{"compound": "C7H10O5", "space_group": "P21", "system": "at 3 GPa", "observed": "C7H10O5 (P21) at ambient pressure: volume = 9.03 Å³/atom (100 K, diffraction)", "method": "r²SCAN+D3(BJ)", "V/N [Å³ per atom]": 7.5}
{"compound": "MgGaSiN3", "space_group": "Cc", "system": "-1% biaxial strain in the (001) plane", "method": "DFT-PBEsol", "remark": "doubtful", "hole effective mass mh* harmonically averaged over directions [m_0]": 1.308}
{"compound": "Lu", "space_group": "P63/mmc", "system": "+1.5% uniaxial strain along [11-20], other dimensions held", "method": "vdW-DF2", "remark": "without LO-TO splitting", "highest-frequency Γ mode without LO–TO splitting [1/cm]": 115}
{"compound": "BaPbMo2O8", "space_group": "I-4", "method": "DFT-HSE06", "calculated electronic band gap [eV]": 4.61}
{"compound": "CuScF4", "space_group": "P-43m", "system": "at 4 GPa", "method": "DFT-r2SCAN", "calculated minimum direct band gap [eV]": 1.695}
{"compound": "HfSi3C4", "space_group": "Amm2", "system": "Amm2 order", "method": "DFT-HSE06", "median optical excitation energy [eV]": 6.921}
{"compound": "Zr6GaN", "space_group": "R-3", "system": "on the lattice of Ti6GaN", "method": "DFT-r2SCAN", "average nearest-neighbor distance [Å]": 2.215, "mean first-shell distance ⟨R⟩ for the Zr site [Å]": 2.124}
{"compound": "Ag3AlF8", "space_group": "C222", "method": "DFT-r2SCAN", "d_max from F to its first coordination shell [Å]": 2.104}
{"compound": "PuIn2", "space_group": "Cmmm", "system": "+2.25% biaxial strain in the (100) plane", "method": "DFT-PBEsol", "remark": "not the ground state", "V/N [Å³ per atom]": 24.1}
{"compound": "chalcopyrite cadmium silicon diarsenide", "system": "+1% uniaxial strain along [001]", "observed": "unstrained CdSiAs2 (chalcopyrite, I-42d): a = 5.884, c = 10.882 Å (298 K), density = 5.12 g/cm³ (X-ray density, X-ray diffraction)", "method": "DFT-HSE06", "a-axis lattice constant [Å]": 5.893, "unit cell dimension c [Å]": 11.06, "density ρ [g cm⁻³]": 5.022, "average nearest-neighbor distance [Å]": 2.437, "minimum first-shell distance around As [Å]": 2.366, "d_max from As to its first coordination shell [Å]": 2.650}
{"compound": "In3LaAs2", "space_group": "P-3m1", "system": "on the lattice of Li3LaAs2", "method": "DFT-r2SCAN", "density of electronic states g(E) within roughly 0.2 eV on either side of the Fermi level [states/eV per atom]": 0.523}
{"compound": "pyrochlore calcium pyrotantalate", "system": "-1% uniaxial strain along [110]", "method": "PET-OMAD-S (machine-learned potential)", "elastic strain energy [meV atom⁻¹]": 1.018, "uniaxial stress (+ tensile, − compressive) [GPa]": -2.536}